Calculated properties

- Ag3Sn4 (Amm2): DFT-r2SCAN density 8.244 g/cm³, mean distance to the nearest neighbour 2.973 Å, lattice constant a 3.209 Å, lattice constant b 4.554 Å, lattice constant c 22.01 Å, mean distance from the Sn site to its first shell of neighbours 3.213 Å
- Ta2O5 (Pbam): DFT-PBE density 5.838 g/cm³, mean distance to the nearest neighbour 1.869 Å, lattice constant a 5.784 Å, lattice constant b 12.03 Å, lattice constant c 3.613 Å, shortest distance from Ta to another atom 1.822 Å [observed: Ta2O5 (phase not stated): density = 8.2 g/cm³ (given as specific gravity)]
- K2AgCoF6 (Fm-3m): DFT-PBE density 3.735 g/cm³, mean distance to the nearest neighbour 2.213 Å, lattice constant a 8.611 Å, mean distance from the Ag site to its 6 nearest neighbours 2.352 Å
- GaScN2 (P3m1): DFT-PBEsol density 4.633 g/cm³, mean distance to the nearest neighbour 1.984 Å, lattice constant a 3.359 Å, lattice constant c 5.235 Å, mean distance from the Sc site to its 4 nearest neighbours 2.060 Å
- Al3PNSb (P3m1): DFT-PBE density 3.526 g/cm³, mean distance to the nearest neighbour 2.194 Å, lattice constant a 3.717 Å, lattice constant c 9.747 Å, mean distance from the N site to its 4 nearest neighbours 2.107 Å
- K2CuPCl6 (Fm-3m): DFT-PBEsol density 2.811 g/cm³, mean distance to the nearest neighbour 2.617 Å, lattice constant a 9.693 Å, mean distance from the P site to its 6 nearest neighbours 2.412 Å
- zinc-blende BP (F-43m): DFT (LDA) density 3.060 g/cm³, mean distance to the nearest neighbour 1.946 Å, lattice constant a 4.493 Å, mean distance from the B site to its 4 nearest neighbours 1.946 Å [observed: density = 2.97 g/cm³ (sphalerite, theoretical (X-ray) density), a = 4.54 Å (300 K)]
- In2Y3Al3N8 (Pm): DFT-PBE density 4.978 g/cm³, mean distance to the nearest neighbour 2.025 Å, lattice constant a 6.277 Å, lattice constant b 3.479 Å, lattice constant c 10.53 Å, β of the conventional cell 90.57 °
- Zr4GaAlC2 (P-6m2): DFT-PBEsol density 5.989 g/cm³, mean distance to the nearest neighbour 2.460 Å, lattice constant a 3.296 Å, lattice constant c 14.32 Å, mean distance from the Zr site to its 3 nearest neighbours 2.279 Å
- Ag2BiNbO6 (R-3): DFT-PBE density 7.743 g/cm³, mean distance to the nearest neighbour 2.084 Å, lattice constant a 5.660 Å
- HfZrSi2 (Cmmm): DFT-PBE density 7.538 g/cm³, mean distance to the nearest neighbour 2.726 Å, lattice constant a 3.911 Å, lattice constant b 4.811 Å, lattice constant c 7.632 Å, mean distance from the Zr site to its 12 nearest neighbours 2.975 Å
- Bi8Se9 (R-3m): r2SCAN+D3(BJ) density 7.818 g/cm³, mean distance to the nearest neighbour 2.914 Å, lattice constant a 4.189 Å, lattice constant c 99.91 Å, mean distance from the Se site to its first shell of neighbours 2.970 Å [observed: a = 4.222, c = 97.1 Å (powder X-ray diffraction)]
- CoAg (P-6m2): DFT-PBEsol density 10.03 g/cm³, mean distance to the nearest neighbour 2.667 Å, lattice constant a 2.667 Å, lattice constant c 4.485 Å, mean distance from the Ag site to its 12 nearest neighbours 2.694 Å
- RuO2 (Fm-3m): DFT-PBEsol density 8.136 g/cm³, mean distance to the nearest neighbour 2.066 Å, lattice constant a 4.772 Å, shortest distance from Ru to another atom 2.066 Å [observed: RuO2 (tetragonal, P42/mnm): density = 6970 kg/m³ (298 K)]
- In2ScAlO4 (P-3m1): DFT-PBE density 5.638 g/cm³, mean distance to the nearest neighbour 2.103 Å, lattice constant a 3.062 Å, lattice constant c 13.26 Å, mean distance from the In site to its 2 nearest neighbours 2.290 Å
- AgCu3O2 (R-3m): DFT-PBEsol density 6.615 g/cm³, mean distance to the nearest neighbour 1.896 Å, lattice constant a 5.588 Å, mean distance from the Ag site to its 2 nearest neighbours 2.189 Å
- α-quartz GeO2 (P3121): DFT-PBE density 4.021 g/cm³, mean distance to the nearest neighbour 1.780 Å, lattice constant a 5.086 Å, lattice constant c 5.787 Å, shortest distance from Ge to another atom 1.780 Å [observed: density = 4.228 g/cm³ (α-quartz type, 298 K), a = 4.987, c = 5.652 Å (alpha-quartz type, 300 K, diffraction)]
- VNbC2 (R-3m): DFT-r2SCAN density 6.885 g/cm³, mean distance to the nearest neighbour 2.153 Å, lattice constant a 3.069 Å, lattice constant c 29.79 Å, mean distance from the V site to its 6 nearest neighbours 2.118 Å
- BiSe (P63/mmc): PBE+D3(BJ) density 8.930 g/cm³, mean distance to the nearest neighbour 3.052 Å, lattice constant a 3.838 Å, lattice constant c 8.393 Å, shortest distance from Bi to another atom 3.052 Å [observed: BiSe (P-3m1): density = 7.98 g/cm³]
- 3C-GaP: DFT-PBE density 3.997 g/cm³, mean distance to the nearest neighbour 2.386 Å, lattice constant a 5.511 Å, mean distance from the Ga site to its 4 nearest neighbours 2.386 Å [observed: density = 4.13 g/cm³ (zincblende, 300 K), a = 5.451 Å (cubic, 300 K)]
- AgLiClBr (P3m1): DFT-PBEsol density 3.858 g/cm³, mean distance to the nearest neighbour 2.439 Å, lattice constant a 4.159 Å, lattice constant c 6.614 Å, mean distance from the Li site to its 4 nearest neighbours 2.476 Å
- HfTaMoC3 (P-3m1), P-3m1-type order, 0% pairs of dissimilar atoms: DFT-r2SCAN density 12.05 g/cm³, mean distance to the nearest neighbour 2.224 Å, lattice constant a 3.179 Å, lattice constant c 15.48 Å
- B2 HfCo (Pm-3m): DFT-PBEsol (remark: not the ground state) density 13.17 g/cm³, mean distance to the nearest neighbour 2.689 Å, lattice constant a 3.105 Å, mean distance from the Co site to its 8 nearest neighbours 2.689 Å [observed: a = 3.164 Å (diffraction)]
- PbSrTi2O6 (Amm2): DFT-PBE density 5.916 g/cm³, mean distance to the nearest neighbour 1.990 Å, lattice constant a 3.820 Å, lattice constant b 7.651 Å, lattice constant c 9.346 Å, mean distance from the Pb site to its 12 nearest neighbours 2.951 Å
- WReSSe3 (P3m1): PBE+D3(BJ) density 9.319 g/cm³, mean distance to the nearest neighbour 2.481 Å, lattice constant a 3.247 Å, lattice constant c 12.47 Å, mean distance from the W site to its 6 nearest neighbours 2.530 Å
- ScYO3 (R32): DFT-PBEsol density 4.686 g/cm³, mean distance to the nearest neighbour 2.144 Å, lattice constant a 5.552 Å, lattice constant c 14.48 Å, mean distance from the Y site to its 6 nearest neighbours 2.264 Å [observed: ScYO3 (perovskite, Pnma): density = 4.931 g/cm³ (from unit-cell volume)]
- MgCu2-type CaAl2: DFT-PBE density 2.422 g/cm³, mean distance to the nearest neighbour 2.998 Å, lattice constant a 8.019 Å, mean distance from the Ca site to its 16 nearest neighbours 3.362 Å [observed: density = 2.405 g/cm³ (X-ray density), a = 8.04 Å (C15 (Cu2Mg type), diffraction)]
- PbGeO2 (Cm): rev-vdW-DF2 density 7.485 g/cm³, mean distance to the nearest neighbour 2.094 Å, lattice constant a 4.924 Å, lattice constant b 4.828 Å, lattice constant c 11.67 Å, β of the conventional cell 94.11 °
- ZrTa2C3 (C2/c): DFT-PBE density 11.52 g/cm³, mean distance to the nearest neighbour 2.249 Å, lattice constant a 5.573 Å, lattice constant b 9.645 Å, lattice constant c 5.565 Å, β of the conventional cell 109.5 °
- AuAg2Sn (P3m1): DFT-PBE density 10.97 g/cm³, mean distance to the nearest neighbour 2.937 Å, lattice constant a 3.104 Å, lattice constant c 9.643 Å, mean distance from the Sn site to its 12 nearest neighbours 3.107 Å
- RhCuAl (Fmmm): DFT-PBEsol density 7.928 g/cm³, mean distance to the nearest neighbour 2.467 Å, lattice constant a 4.773 Å, lattice constant b 7.334 Å, lattice constant c 9.260 Å, mean distance from the Rh site to its first shell of neighbours 2.582 Å
- NaHg3 (Pm-3m): DFT-PBEsol density 11.15 g/cm³, mean distance to the nearest neighbour 3.204 Å, lattice constant a 4.531 Å, mean distance from the Hg site to its 12 nearest neighbours 3.204 Å